First-principles data

PET-MAD-S 1.6+D3(BJ) (machine-learned potential) run on GaIn2NAs2 (I-4m2) finished: heat of formation = -0.2 eV per atom
r²SCAN run on cubic Nb-Pt compound NbPt3 (Pm-3m) finished: lowest q = 0 optical phonon frequency ν_opt (minus sign if imaginary) = 101.3 cm-1
r²SCAN run on WMo3N4 (P2/m), +1.2% biaxial strain in the (010) plane finished: density of electronic states g(E) within roughly 0.2 eV on either side of the Fermi level = 0.463 states/eV per atom, strain energy = 6.979 meV atom⁻¹, average in-plane normal stress (+ tensile, − compressive) = 8.994 GPa
GGA-PBE run on orthorhombic copper nickel oxide (Cu2NiO4) (Imma), -1.5% biaxial strain in the (001) plane, other dimensions held finished: density of electronic states g(E) within roughly 0.4 eV on either side of the Fermi level = 0.665 states/eV per atom, strain energy = 5.423 meV atom⁻¹, average in-plane normal stress (+ tensile, − compressive) = -5.470 GPa
r²SCAN run on cubic K3Bi, +2% uniaxial strain along [110], other dimensions held (remark: without LO-TO splitting) finished: top zone-centre optical mode = 112 cm-1
GGA-PBEsol run on NaInHf2Se6 (Amm2), at 4 GPa finished: volumetric mass density = 6.748 g cm⁻³, mean nearest-neighbor separation = 2.602 Å, ⟨dNN⟩ (Na site, 5-fold coordination) = 2.951 Å
LDA run on tetragonal K-Mn-Bi compound KMnBi (P4/nmm) finished: maximum site-projected spin moment = 3.650 μB [measured: ordered moment 4.5 μB (powder, for Mn, 8.5 K, neutron diffraction)]
GGA-PBEsol run on hcp Lu, at 2 GPa finished: density of electronic states g(E) within roughly 0.2 eV on either side of the Fermi level = 1.594 states/eV per atom, ħω_p (directional average) = 4.566 eV, free-carrier plasma energy in the ab plane = 3.864 eV, unscreened plasma frequency along c = 5.717 eV, product of resistivity and electron mean free path, averaged over directions = 9.085 10⁻¹⁶ Ω m², basal-plane ρλ = 12.99 10⁻¹⁶ Ω m²
PBE+D3(BJ) run on HfVNbS6 (P3m1) finished: volumetric mass density = 5.074 g cm⁻³, mean nearest-neighbor separation = 2.454 Å, cell parameter a = 3.393 Å, unit cell dimension c = 16.89 Å, ⟨dNN⟩ (V site, 6-fold coordination) = 2.387 Å
GGA-PBEsol run on GeSb2Se2Te2, two-dimensional (2D) nanosheet, +0.75% uniaxial strain along a shortest lattice vector (remark: doubtful) finished: ionization potential = 5.7 eV
SevenNet-0 (machine-learned potential) run on BiTaO4 (I41/a) finished: total-energy difference E − E_Cmmm = -85.14 meV atom⁻¹
MACE-MPA-0 (machine-learned potential) run on tetragonal ScAsO4 (I41/a) finished: lowest q = 0 optical phonon frequency ν_opt (minus sign if imaginary) = 162.6 cm-1
GGA-PBEsol run on tetragonal Cd5SeTe4 (I-4), +4.5% uniaxial strain along [110] finished: CBM effective mass = 0.05 m₀
GGA-PBEsol run on orthorhombic molybdenum chromium silicide (MoCr2Si6) (C222) (remark: doubtful: it includes the strain energy of another functional's geometry) finished: heat of formation = -0.5 eV per atom
PBE+U run on Co2In2O5 (P63/mmc) finished: maximum site-projected spin moment = 2.720 μB
LDA run on cubic perovskite AgTaO3 finished: lowest q = 0 optical phonon frequency ν_opt (minus sign if imaginary) = 67.49 cm-1
r²SCAN run on MgI2, sheet finished: calculated minimum direct band gap = 4.712 eV
GGA-PBE run on VSSe, two-dimensional (2D) nanosheet, -0.5% biaxial strain in its plane finished: mean nearest-neighbor separation = 2.410 Å, height difference Δz between the highest and lowest atoms = 3.102 Å, minimum distance from V to its nearest neighbors = 2.361 Å, first-shell V bond distance (max.) = 2.509 Å
GGA-PBE run on hexagonal tungsten molybdenum nitride (WMoN2) (P63/mmc), +1.5% uniaxial strain along [0001], other dimensions held finished: density of electronic states g(E) within roughly 0.2 eV on either side of the Fermi level = 0.377 states/eV per atom
LAK run on rhombohedral InNO3 (R3m) finished: directional harmonic mean hole mass ⟨1/mh*⟩⁻¹ = 1.481 m₀
r²SCAN0 run on monoclinic tin lead oxide (Sn3PbO4) (Cm) finished: calculated minimum direct band gap = 3.157 eV
MACE-MPA-0 (machine-learned potential) run on AsNbO4 (Pna21), +1.6% uniaxial strain along [001] finished: cell volume per atom = 14 A^3/atom
MACE-MPA-0 (machine-learned potential) run on orthorhombic lead germanide (PbGe7) (Pmm2) finished: cell volume per atom = 25 A^3/atom
r²SCAN run on cubic Pt-Ni compound PtNi3 (Pm-3m), on the lattice of MnNi3 finished: magnetic moment per atom = 0.7 μB/atom [measured: unstrained PtNi3 (Cu3Au type (L1_2), ordered, Pm-3m): saturation moment per atom 0.38 μB (annealed, ordered; extrapolated to 0 K)]
GGA-PBEsol run on CaSrBi (Imm2) finished: heat of formation = -0.8 eV per atom
GGA-PBE run on monoclinic Ru-Ni-Cu-Al compound Ru2Ni2CuAl5 (P2/m), -1.2% uniaxial strain along [001] finished: density of electronic states g(E) within roughly 0.2 eV on either side of the Fermi level = 0.357 states/eV per atom
LDA run on monoclinic Bi2Sb4SeTe8 (Cm) (remark: doubtful: the gap is so narrow that the bands may be inverted) finished: directional harmonic mean hole mass ⟨1/mh*⟩⁻¹ = 0.142 m₀
PBE+U run on trigonal rubidium gadolinium chloride (Rb3Gd2Cl9) (P-3m1) finished: maximum site-projected spin moment = 6.850 μB
GGA-PBEsol run on ferberite (FeWO4) finished: cell volume per atom = 11 A^3/atom [measured: volume 11.25 Å³/atom (diffraction)]
GGA-PBEsol run on InGa2AlO6 (R3), +1.2% biaxial strain in the (0001) plane finished: cell parameter a = 5.139 Å, unit cell dimension c = 13.52 Å, volumetric mass density = 6.078 g cm⁻³, mean nearest-neighbor separation = 1.950 Å, minimum distance from O to its nearest neighbors = 1.930 Å, first-shell O bond distance (max.) = 2.272 Å
GGA-PBEsol run on tetragonal Ga2Al2B3As7 (I-4m2), at 5 GPa finished: directional harmonic mean hole mass ⟨1/mh*⟩⁻¹ = 0.202 m₀
PET-OMat-S (machine-learned potential) run on hexagonal lutetium indium gallium oxide (Lu2InGaO6) (P-6m2) finished: cell volume per atom = 13 A^3/atom